Simulation summary

In experiments on Ca4GdO(BO3)3 (Cm), the volume is 12.49 Å³/atom (diffraction). With vdW-DF3-opt2, we obtain for Ca4GdO(BO3)3 (space group Cm) a volume of 12.4 Å³ per atom.
In the lab, Li2S (Fm-3m) shows a volume of 15.62 Å³/atom (diffraction). Calculations on antifluorite lithium sulfide with optB86b-vdW yield a volume of 15.3 Å³ per atom.
Calculations on rhombohedral CsGeCl3 (space group R3m) with DFT (PBEsol) yield a volume of 29.9 Å³ per atom.
As measured, Sb2Se3 (Pnma) has a volume of 26.92 Å³/atom (diffraction). Calculations on orthorhombic antimony selenide (space group Pnma) with r2SCAN meta-GGA yield a volume of 29.2 Å³ per atom.
With PBE+D3, we obtain for boron subphosphide (B<sub>6</sub>P) (space group R-3m) a volume of 8.6 Å³ per atom.
In experiments on Cr3C2 (Pnma), the volume is 9.02 Å³/atom (diffraction). Calculations on tongbaite (chrome carbide) with DFT (PBE) yield a volume of 8.8 Å³ per atom.
As measured, AuTeI (P21/c) has a volume of 32.36 Å³/atom (diffraction). With RPBE, we obtain for AuTeI (space group P2<sub>1</sub>/c) (remark: it relaxed far from the starting structure) a volume of 46.6 Å³ per atom.
Measurements on Mg2Si (Fm-3m) find a volume of 21.34 Å³/atom (diffraction). Calculations on antifluorite magnesium silicide with revPBE yield a volume of 21.9 Å³ per atom.
Measurements on NaLiHSiB3O8 (P21/c) find a volume of 9.90 Å³/atom (298 K, diffraction). With vdW-DF2, we obtain for jadarite NaLiHSiB<sub>3</sub>O<sub>8</sub> a volume of 10.2 Å³ per atom.
Measurements on PdSn2 (I41/acd) find a volume of 21.37 Å³/atom (diffraction). With revPBE, we obtain for α-PdSn<sub>2</sub> a volume of 22.9 Å³ per atom.
With vdW-DF2, we obtain for Pd<sub>2</sub>ZrSn (space group Fm-3m) a volume of 19.8 Å³ per atom.
In the lab, LaPt2 (Fd-3m) shows a volume of 19.43 Å³/atom (diffraction). With HSE06 hybrid DFT, we obtain for C15 LaPt<sub>2</sub> a volume of 19.8 Å³ per atom.
Experiment gives LiCl (Fm-3m) a volume of 17.00 Å³/atom (diffraction). With BLYP, we obtain for rock-salt lithium chloride a volume of 17.9 Å³ per atom.
Calculations on trigonal magnesium bismuthide with AM05 yield a volume of 27.7 Å³ per atom.
In the lab, Cs3As (P63cm) shows a volume of 46.77 Å³/atom (293 K, diffraction). With LAK, we obtain for cesium arsenide (Cs<sub>3</sub>As) (space group P6<sub>3</sub>cm) a volume of 49.0 Å³ per atom.
In experiments on YRh2 (Fd-3m), the volume is 17.49 Å³/atom (diffraction). With MS2, we obtain for cubic Laves phase YRh<sub>2</sub> a volume of 17.4 Å³ per atom.